* As2 Mg1 Na2 Zn1 [P-4m2, #115], ε_biax = +2% in the (001) plane: HSE06@PBE theoretical lowest direct bandgap 1.251 eV
* O6 Si2 Zr1 [C222, #21], at 8 GPa: DFT-PBE theoretical lowest direct bandgap 5.268 eV
* Cd1 Sb2 [Pna2_1, #33]: HSE06@PBE theoretical lowest direct bandgap 0.981 eV
* Br1 Cd1 Cs1 I2 [Pmmm, #47], -1.2% axial strain in the [010] direction: HSE06@PBE theoretical lowest direct bandgap 2.289 eV
* rocksalt LiBr, at 20 GPa: RPBE theoretical lowest direct bandgap 6.345 eV [measured: LiBr (Fm-3m) at ambient pressure: band gap = 7.9 eV]
* As1 Sb1 Sc2 Se3 Te3, 2D form: DFT-PBEsol theoretical lowest direct bandgap 1.080 eV
* NaCl-type SrTe: DFT-HSE06 theoretical lowest direct bandgap 3.245 eV [measured: smallest direct gap = 3.6 eV (optical spectroscopy)]
* B2 CsBr: r2SCAN+D3(BJ) theoretical lowest direct bandgap 5.282 eV [measured: band gap = 7.3 eV (CsCl type, mostly low-temperature values)]
* As1 Cl1 Mg2 [R3m, #160], +2.25% axial strain in the [0001] direction: HSEsol theoretical lowest direct bandgap 0.538 eV
* Ge7 S1 Se7 Sn1 [Pm, #6], +1.5% axial strain in the [001] direction: HSE06@PBE theoretical lowest direct bandgap 1.256 eV
* Hf1 O6 Si2 [C222, #21]: PW91 theoretical lowest direct bandgap 5.250 eV
* Cl1 O4 Rb1 [F-43m, #216], cell parameters taken from CsO4Cl: DFT-HSE06 theoretical lowest direct bandgap 6.718 eV
* zincblende AlN: GLLB-SC theoretical lowest direct bandgap 6.360 eV [measured: AlN (F-43m): smallest direct gap = 5.93 eV (film, spectroscopic ellipsometry)]
* Al1 B2 N4 Sc1 [Pm, #6], -2% axial strain in the [001] direction: r2SCAN0 theoretical lowest direct bandgap 4.615 eV
* As1 Be1 Li1 [P4/nmm, #129], ε_biax = +0.75% in the (110) plane: GW (G0W0 from PBE) theoretical lowest direct bandgap 2.060 eV
* Mg3 N6 Si2 Sn1 [P31m, #157]: rSCAN theoretical lowest direct bandgap 0.737 eV